Simulation summary

As$_{2}$CdO$_{6}$ (space group P$\bar{3}$1m), (0001)-plane biaxial strain: -1.5%; LAK; computed lowest direct band-gap energy E$_{dir}$: 3.692 eV
Ba$_{2}$MnNiO$_{6}$ (space group P4/mmm); GGA-PBE; net spin moment: 0.41 μB per atom
monoclinic HfO2 (space group P21/c), +2.4% uniaxial strain along [010]; HSE06+D3(BJ); computed bandgap energy: 5.65 eV; vs expt.: unstrained HfO2 (monoclinic, P21/c): band gap = 6.0 eV (approximate)
TaNbC (space group P3m1), -1.2% uniaxial strain along [1-100]; GGA-PBE; electronic DOS in a window of about ±0.4 eV centered on the Fermi energy: 0.368 states/eV per atom; elastic strain energy: 2.136 meV/atom; applied uniaxial stress (σ > 0 for tension): -3.936 GPa
MgO$_{2}$Zn (space group R3m), at p = 3 GPa; HSE06@PBE; computed bandgap energy: 3.42 eV; vs expt.: Mg0.5Zn0.5O (alloy): band gap = 4.5 eV (film, metastable solid solution)
Al2GeSiO7 (space group Cm); mBJ; electron effective mass: 0.54 m0
PdPtSi$_{2}$ (space group Pmn2$_{1}$), sheared by +3.38% between the [001] and [100] axes; GGA-PBEsol; electronic DOS in a window of about ±0.2 eV centered on the Fermi energy: 0.237 states/eV per atom; elastic strain energy: 4.788 meV/atom; τ$_{shear}$: 3.068 GPa
As$_{2}$GeS$_{2}$Te$_{2}$ (space group Imm2); r2SCAN meta-GGA; d$_{max}$ from Ge to its first coordination shell: 2.226 Å
AlNP$_{2}$Sb$_{2}$ (space group P3m1); GGA-PBE; electronic DOS in a window of about ±0.2 eV centered on the Fermi energy: 0.275 states/eV per atom; C$_{11}$: 93.00 GPa; C$_{12}$: 63.40 GPa; C$_{13}$: 9.42 GPa; C$_{33}$: 22.47 GPa; C$_{44}$: -8.63 GPa
cubic perovskite BaGeO$_{3}$ (space group Pm$\bar{3}$m), starting from the Pm-3m structure; MACE-MPA-0 (machine-learned potential); atomic volume: 12.6 A^3/atom
Ga$_{3}$InN$_{4}$ (space group C2/m); GGA-PBE; computed lowest direct band-gap energy E$_{dir}$: 0.900 eV; vs expt.: Ga3InN4 (alloy, P63mc): band gap = 2.55 eV (film, 105 nm, 295 K, optical transmission)
O$_{5}$Pb$_{2}$SnZn (space group P3m1); rev-vdW-DF2; atomic volume: 16.0 A^3/atom
Ga7P2As5 (space group R3m); PET-OMat-S (machine-learned potential); frequency of the lowest Γ-point optical mode (negative values denote imaginary frequencies): 34.56 cm⁻¹
EuGe$_{2}$Zn$_{2}$ (space group P4/nmm), (110)-plane biaxial strain: +4.5%; GGA-PBEsol; cell length a: 4.298 Å; c: 10.88 Å; density ρ: 7.094 g/cm3; average nearest-neighbour interatomic distance: 2.676 Å; minimum first-shell coordination distance d$_{min}$ of Eu: 3.176 Å; d$_{max}$ from Eu to its first coordination shell: 3.467 Å; vs expt.: unstrained EuGe2Zn2 (P4/nmm): a = 4.309, c = 10.793 Å (single crystal, single-crystal X-ray diffraction)
Co$_{2}$OS (space group P$\bar{6}$m2), at p = 2.5 GPa; GGA-PBEsol (remark: without LO-TO splitting); maximum zone-center phonon frequency (no LO-TO splitting): 438 cm⁻¹
InSb; MACE-MPA-0 (machine-learned potential); atomic volume: 36.1 A^3/atom; vs expt.: volume = 34.12 Å³/atom (diffraction)